Task: estimate the DFT (r2SCAN) result for an orthorhombic Li2Ta5Ru3Ir3Al2Sn3(103) slab (Imm2, #44) (remark: may be polar).
Answer: specific surface energy 2.22 J m⁻²

Q: What does DFT (r2SCAN) give for the (10-11) surface of Ta3SiC2 (P63/mmc)?
A: The specific surface energy is 2.02 J m⁻².

Q: What does DFT (r2SCAN) give for the (10-17) surface of ScZrC2 (R-3m)?
A: The specific surface energy is 1.82 J m⁻².

Q: What does DFT (r2SCAN) give for stannite-type CZTS (temperature: 300)?
A: The lattice contribution to the thermal conductivity at room temperature, maximized over direction (Boltzmann equation, r2SCAN functional) is 10.02 W/(m K), the lattice contribution to the thermal conductivity at room temperature (directional average, single isotope per element, r2SCAN + BTE) is 9.96 W/(m K), the 4ph scattering rate Γ_4ph normalised by the total rate for heat-carrying modes at room temperature (BTE with r2SCAN force constants) is 18.5 %, the Λ at κ_cum/κL = 0.5 (r2SCAN phonon BTE, 300 K) is 188.5 nm, the BTE-calculated LTC along the a axis at room temperature using r2SCAN is 10.02 W/(m K) and the b-axis κl at room temperature obtained by solving the BTE with the r²SCAN functional is 10.02 W/(m K).
In experiments on it, the thermal conductivity is 3 W/(m K) (300 K, measured total conductivity of a poor electrical conductor).

Task: estimate the DFT (r2SCAN) result for the (010) surface of Li3Ta8Ir8Al3Sn5 (Cm).
Answer: workfunction 3.62 eV

Q: What does hybrid DFT (HSE06) give for Tl2GaAlTe4 (I-42m)?
A: The calculated lowest direct bandgap is 0.97 eV and the calculated band gap in the presence of spin-orbit coupling is 0.77 eV.

Task: estimate the r2SCAN+U result for monoclinic Au2TiWO6 (C2, #5).
Answer: formation enthalpy -1.79 eV/atom

Task: estimate the DFT (r2SCAN) result for cubic dysprosium titanate (Fd-3m, #227).
Answer: V/N 11.7 Å^3/atom

Task: estimate the r2SCAN+rVV10 result for monoclinic V7Te10 (C2/m, #12).
Answer: magnetization M 0.36 μB/atom

Task: estimate the r2SCAN+rVV10 result for a tetragonal AgCu2NbTe4(100) slab (P-42m, #111).
Answer: specific surface energy 0.52 J m⁻²

Task: estimate the DFT (r2SCAN) result for tetragonal ZrGa2Ge (I-4m2, #119).
Answer: magnetization M 0.00 μB/atom

Task: estimate the DFT (r2SCAN) result for a tetragonal Ta3Co2Pd2(110) slab (I4/mmm, #139).
Answer: specific surface energy 2.29 J m⁻²